| crystal | space group | functional | remark | volume [Å³/atom] | experimental value |
|---|---|---|---|---|---|
| Al4Ni3Ag | R-3m | EAM (force field) | doubtful: it relaxed to a cell whose proportions differ from the given one's by over 8% | 15 | - |
| BaPbTi₂O₆ | Amm2 | PBEsol+U | doubtful | 13 | - |
| SrCa₃Se₄ | Pm3̄m | DFT-PBEsol | - | 27 | - |
| In₂PSb | R3m | PET-OMat-S (machine-learned potential) | - | 31 | - |
| Mo₂Re | Fmmm | PET-OMAD-S (machine-learned potential) | - | 15 | - |
| Ti₂N | Fddd | DFT-PBEsol | - | 12 | Ti2N (I41/amd): volume 12.58 Å³/atom (diffraction) |
| LaTi₂BiO₆ | Pmm2 | MACE-MPA-0 (machine-learned potential) | - | 15 | - |
| L10 PdAu | - | DFT-r2SCAN | - | 16 | - |
| MgHfTiO₅ | Amm2 | MACE-MPA-0 (machine-learned potential) | - | 13 | - |
| Al3VO6 | R-3 | SevenNet-l3i5 (machine-learned potential) | - | 9 | - |
| In3AlTe4 | Cmcm | PET-MAD-S 1.6 (machine-learned potential) | - | 33 | - |
| CuAl7 | Pmmm | MACE-MPA-0 (machine-learned potential) | - | 16 | - |
| Ba₃SnO₅ | I4/mcm | rigid-ion Morse (force field) | - | 19 | - |
| K₂HgO₂ | I4/mmm | BLYP | - | 23 | volume 21.42 Å³/atom (diffraction) |
| Al₂InGaTe₃Se | Immm | DFT-PBEsol | - | 24 | - |
| GeHfN₂O | Cm | DFT-PBE | - | 16 | - |
| Pt₄Te₇S | P3m1 | r²SCAN+D3(BJ) | - | 24 | - |
| InGaMgO₄ | R3m | SevenNet-0 (machine-learned potential) | - | 12 | - |
| Sc₂Zn₂InGaO₈ | Cm | DFT-PBEsol | - | 12 | - |
| ZrTi₅N₆ | C2/m | PET-OMat-S (machine-learned potential) | - | 10 | - |
| HfTiN₂ | P4/mmm | DFT-PBEsol | - | 11 | - |
| ZrNb₂ | P6̄m2 | DFT-r2SCAN | - | 20 | - |
| ZnAl2O4 spinel | Fd-3m | DFT-PBE | - | 10 | volume 9.44 Å³/atom (diffraction) |
| NiAl₅ | Cmmm | SevenNet-0 (machine-learned potential) | - | 15 | - |